When Hg2C (Pn-3m, no. 224) is calculated with r2SCAN+rVV10, the density is 11.68 g/cm³ and the cohesive energy is 2.22 eV/atom.
In experiments on SnO2 (P42/mnm), the band gap is 3.54 eV (tetragonal, 300 K). We ran G0W0 with the Wannier-Mott model (from r2SCAN) on rutile SnO2 (remark: with the binding by the Wannier-Mott model) and found that its calculated optical gap by G0W0 and the Bethe-Salpeter equation is 3.26 eV and its energy of the lowest direct exciton by G0W0 and the Bethe-Salpeter equation is 3.26 eV.
When Ti6C2N (C2/m, no. 12) is calculated with DFT (r2SCAN), the density is 4.64 g/cm³, the energy above competing phases is 37 meV/atom, the cohesive energy is 6.30 eV/atom and the states at Fermi level is 0.85 per eV per atom.
We ran hybrid DFT (HSE06) on Zn2GeSiN4 (Pmn2_1, no. 31) and found that its magnetic moment is 0.0 μB/atom.
We ran hybrid DFT (HSE06) on Sr3Nb2O8 (R-3m, no. 166) and found that its calculated least direct gap is 5.86 eV.
As measured, LaAg (Pm-3m) has a volume of 26.58 Å³/atom (diffraction). We ran DFT (r2SCAN) on LaAg (Pnma) and found that its volume is 29 Å³/atom.
We ran r2SCAN+rVV10 on Ta4Ni3 (P6/mmm) and found that its formation energy is -0.2 eV/atom.
We ran DFT (r2SCAN) on Sr4Ca11VO16 (I4/mmm, no. 139) (remark: the magnetic order is undecided) and found that its magnetic moment is 0.1 μB/atom.
We ran vdW-DF3-opt2 on ZrS3 (P2_1/m, no. 11) and found that its volume is 21 Å³/atom.
When Ba7PtAl16O32 (P1, no. 1) is calculated with r2SCAN0, the calculated band gap is 4.2 eV.
We ran hybrid DFT (HSE06) on CaPb3Te4 (Cmmm, no. 65) and found that its calculated least direct gap is 1.39 eV and its calculated band gap with spin-orbit coupling is 0.34 eV.
When LiCdInSe3 (Cm) is calculated with G₀W₀@r2SCAN (with r2SCAN's spin-orbit coupling added), the calculated least direct gap by G0W0 with spin-orbit coupling is 2.37 eV and the calculated excess of the least direct gap over the band gap by G0W0 with spin-orbit coupling is 0.00 eV.
When BaGa3Sn(1 1 2) (I4mm, no. 107) is calculated with DFT (r2SCAN), the surface energy is 0.6 J/m2.
We ran r2SCAN+rVV10 on C4S2F12(1 0 0) (P2_1/c, no. 14) and found that its surface energy is 0.1 J/m2.
We ran DFT (r2SCAN) on a neutral holmium-site vacancy in HoPtGa (Pnma, no. 62) (Ho-rich limit) and found that its formation energy is 3.6 eV.
When KNaGa2O4(1 0 1) (I-4, no. 82) is calculated with DFT (r2SCAN), the adsorption energy of CO on a metal or metalloid ion is -0.50 eV.